Computed values

formula & space group & method & formation enthalpy [eV atom⁻¹] & measured \\
\hline
Pd$_9$PtBi$_2$ & #123 & r2SCAN meta-GGA & -0.16 & - \\
La$_2$ZnRuO$_6$ & #11 & r2SCAN meta-GGA & -2.56 & - \\
Li2MgTl & Fm-3m & r2SCAN meta-GGA & -0.22 & - \\
Ca2Pd4Ga3Sn & P-4m2 & r2SCAN meta-GGA & -0.74 & - \\
La5Ni4 & C2/m & r2SCAN meta-GGA & -0.23 & - \\
CrPd$_6$In & #123 & r2SCAN meta-GGA & -0.31 & - \\
LaPdPtIn & #187 & r2SCAN meta-GGA & -0.95 & - \\
Sr$_7$CaTi$_8$O$_{24}$ & #221 & r2SCAN meta-GGA & -3.44 & - \\
RbFeIO$_6$ & #149 & r2SCAN meta-GGA & -1.00 & - \\
CaAg$_2$In$_3$ & #71 & r2SCAN meta-GGA & -0.28 & - \\
La$_3$IrGa & #12 & r2SCAN meta-GGA & -0.59 & - \\
Y$_4$Rh$_7$Sn$_6$ & #229 & r2SCAN meta-GGA & -0.86 & - \\
Zr5NbZn4 & P4/mmm & r2SCAN meta-GGA & -0.23 & - \\
Sr$_2$CuZn$_4$Ge$_3$ & #115 & r2SCAN meta-GGA & -0.38 & - \\
SrAgIn4 & Cmcm & r2SCAN meta-GGA & -0.35 & - \\
LiBiMgBr$_6$ & #163 & r2SCAN+rVV10 & -1.29 & - \\
SrB2S4 & I4/m & r2SCAN meta-GGA & -1.04 & - \\
Rb$_3$UPu$_2$Te$_6$ & #12 & r2SCAN+rVV10 & -1.39 & - \\
CaPtGa & #62 & r2SCAN meta-GGA & -0.99 & - \\
CsCeTiS4 & P21/m & r2SCAN+rVV10 & -1.89 & - \\
HfCu$_6$Al & #25 & r2SCAN meta-GGA & -0.12 & - \\
β-uranium disilicide & #191 & r2SCAN meta-GGA & -0.43 & USi2 (I41/amd): formation enthalpy -131 kJ/mol (direct-reaction calorimetry) \\
FrY(SeO$_4$)$_2$ & #147 & r2SCAN meta-GGA & -1.69 & - \\
Sr$_2$Au$_5$Sb$_3$ & #72 & r2SCAN+rVV10 & -0.55 & - \\
Mg$_2$Al$_3$B$_{10}$ & #191 & r2SCAN meta-GGA & -0.16 & - \\
Rb$_7$NaZn$_2$O$_6$ & #2 & r2SCAN meta-GGA & -1.35 & - \\
Sc$_4$BiAsSe$_2$ & #10 & r2SCAN meta-GGA & -1.50 & - \\
Li2Cr3(P2O7)2 & P-1 & r2SCAN+U & -2.40 & - \\
KNaCaMg$_5$Si$_8$O$_{22}$F$_2$ & #5 & r2SCAN meta-GGA & -3.12 & - \\
LiHgAsCl$_6$ & #5 & r2SCAN+rVV10 & -1.10 & - \\
BaPb$_3$Br$_4$F$_4$ & #99 & r2SCAN meta-GGA & -2.24 & - \\
C$_{16}$H$_{10}$F$_{10}$KNO & #2 & r2SCAN+rVV10 & -0.62 & - \\